{"compound": "(001) MoSr3O6 surface", "space_group": "No. 14", "system": "O-terminated, with O and SrMo beneath, from the bulk band edges", "method": "HSE06", "IP [eV]": 6.2}
{"compound": "La3Zn3Ge2SbO14", "space_group": "P321", "system": "(01-11) surface, ending in O over Zn, from the bulk band edges", "method": "r2SCAN", "IP [eV]": 7.0}
{"compound": "(100) AlIn3As4 surface", "space_group": "No. 215", "system": "terminated by a half layer of In, with 2 As beneath, from the bulk band edges", "method": "r2SCAN+rVV10", "IP [eV]": 4.9}
{"compound": "(114) Be4Te3Se surface", "space_group": "No. 115", "system": "Be4Te3Se-terminated, with Be4Te3Se beneath, from the bulk band edges", "method": "r2SCAN", "IP [eV]": 5.5}
{"compound": "(01-12) ZnBa2TeO6 surface", "space_group": "No. 166", "system": "Ba-terminated, with O beneath, from the bulk band edges", "method": "HSE06", "IP [eV]": 5.5}
{"compound": "(001) CuAu-ordered GaInP2 surface", "system": "terminated by a half layer of Ga, with P beneath, from the bulk band edges", "method": "r2SCAN", "IP [eV]": 5.1}
{"compound": "(100) AlGa2N3 surface", "space_group": "No. 44", "system": "AlGa2N3-terminated, with AlGa2N3 beneath, from the bulk band edges", "method": "r2SCAN", "IP [eV]": 6.2}
{"compound": "BaBeF4", "space_group": "Pnma", "system": "(100) surface, ending in Ba over F, from the bulk band edges", "method": "HSE06", "IP [eV]": 8.3}
{"compound": "Tl2Zr3OF12", "space_group": "R-3m", "system": "(01-12) surface, ending in Tl2F2 over 2 F, Zr, F, TlF2 and F, from the bulk band edges", "method": "r2SCAN", "IP [eV]": 6.8}
{"compound": "(10-12) ZnCdSe2 surface", "space_group": "No. 156", "system": "terminated by a half layer of Zn, with CdSe beneath, from the bulk band edges", "method": "HSE06", "IP [eV]": 6.1}
{"compound": "(100) inverse spinel Ga2CuO4 surface", "space_group": "No. 74", "system": "terminated by a half layer of CuO2, with Ga2O2 beneath, from the bulk band edges", "method": "HSE06", "IP [eV]": 7.6}
{"compound": "Sr2TiMoO6", "space_group": "C2/m", "system": "(110) surface, ending in Ti over O, from the bulk band edges", "method": "r2SCAN+U", "IP [eV]": 4.4}
{"compound": "(101) AlInAg2Se4 surface", "space_group": "No. 82", "system": "Se-terminated, with Al, Se and In beneath, from the bulk band edges", "method": "HSE06", "IP [eV]": 6.3}
{"compound": "Na4Ga3Ge3O12Br", "space_group": "P-43n", "system": "(211) surface, ending in half a plane of O over O, half a plane of Na, NaGaGeO (out of NaGaGeO2) and 2 O, from the bulk band edges", "method": "r2SCAN", "IP [eV]": 7.8}
{"compound": "(110) PtLa2BaO5 surface", "space_group": "No. 127", "system": "terminated by a half layer of Ba2O2, with La beneath, from the bulk band edges", "method": "r2SCAN", "IP [eV]": 2.6}
{"compound": "(10-10) PdBaNaH3 surface", "space_group": "No. 194", "system": "BaPdH-terminated, with 2 H beneath, from the bulk band edges", "method": "HSE06", "IP [eV]": 3.5}
{"compound": "(100) cubic SnSrO3 surface", "system": "SrO-terminated, with SnO2 beneath, from the bulk band edges", "method": "HSE06", "IP [eV]": 5.5, "expt.": "SnSrO3 (Pnma): ionisation energy 7.923 eV (film, 11 nm, in situ UPS)"}
{"compound": "(230) InMg2PN4 surface", "space_group": "No. 31", "system": "terminated by MgIn (out of Mg4In2P2N4), with N, N, Mg3InP2N4 (out of Mg4In2P2N4) and N beneath, from the bulk band edges", "method": "r2SCAN", "IP [eV]": 4.5}
{"compound": "(110) Bi2PdFeZr2 surface", "space_group": "No. 122", "system": "Bi2PdFeZr2-terminated, with Bi2PdFeZr2 beneath, from the bulk band edges", "method": "HSE06", "IP [eV]": 4.2}
{"compound": "(011) Ba3SiS5 surface", "space_group": "No. 62", "system": "S-terminated, with Ba beneath, from the bulk band edges", "method": "HSE06", "IP [eV]": 4.7}
{"compound": "(100) Cr2TeO6 surface", "space_group": "No. 136", "system": "terminated by 3 O, with Cr2Te beneath, from the bulk band edges", "method": "HSE06", "IP [eV]": 8.7}
{"compound": "(10-1) SrVB2O6 surface", "space_group": "No. 2", "system": "O-terminated, with a half layer of Sr and B beneath, from the bulk band edges", "method": "r2SCAN+U", "IP [eV]": 5.7}
{"compound": "cotunnite (PbCl2)", "space_group": "No. 62", "system": "(101) face, Cl-terminated, with Pb beneath, from the bulk band edges", "method": "r2SCAN+rVV10", "IP [eV]": 7.3}
{"compound": "(10-10) Mg2SiO4 surface", "space_group": "No. 164", "system": "terminated by a half layer of Mg, with 2 O beneath, from the bulk band edges", "method": "r2SCAN", "IP [eV]": 5.2}
{"compound": "(010) ZrPbO3 surface", "space_group": "No. 55", "system": "terminated by a half layer of O, with O beneath, from the bulk band edges", "method": "HSE06", "IP [eV]": 6.3}
{"compound": "(21-30) Sn3BaO4 surface", "space_group": "No. 190", "system": "terminated by Sn (out of Sn2O2), with Sn and BaO beneath, from the bulk band edges", "method": "r2SCAN", "IP [eV]": 4.4}
{"compound": "(111) ScYSrTe4 surface", "space_group": "No. 10", "system": "Te-terminated, with SrYScTe2 beneath, from the bulk band edges", "method": "r2SCAN+rVV10", "IP [eV]": 4.8}
{"compound": "(010) α-MoZnO4 surface", "system": "O-terminated, with 2 O and Mo beneath, from the bulk band edges", "method": "r2SCAN", "IP [eV]": 8.8}
{"compound": "(001) C14H14MnN2O5S2 surface", "space_group": "No. 15", "system": "terminated by H (out of CHS), with a half layer of H, CS (out of CHS), H, C, 2 C, O, CH, C, HO, C, N, H, H, MnO, H, H, N, C, HO, C, CH, O, 2 C, C, H and CHS beneath, from the bulk band edges", "method": "r2SCAN+rVV10", "IP [eV]": 4.0}
{"compound": "(001) Cd3MgTe4 surface", "space_group": "No. 38", "system": "terminated by a half layer of Cd, with 2 Te beneath, from the bulk band edges", "method": "HSE06", "IP [eV]": 5.7}
{"compound": "Sr2SiO4", "space_group": "Fddd", "system": "(001) surface, ending in 2 O over Sr2Si, from the bulk band edges", "method": "HSE06", "IP [eV]": 7.1}
{"compound": "(112) AlAsO4 surface", "space_group": "No. 82", "system": "terminated by a half layer of O, with 2 O and AlAs beneath, from the bulk band edges", "method": "r2SCAN", "IP [eV]": 10.0}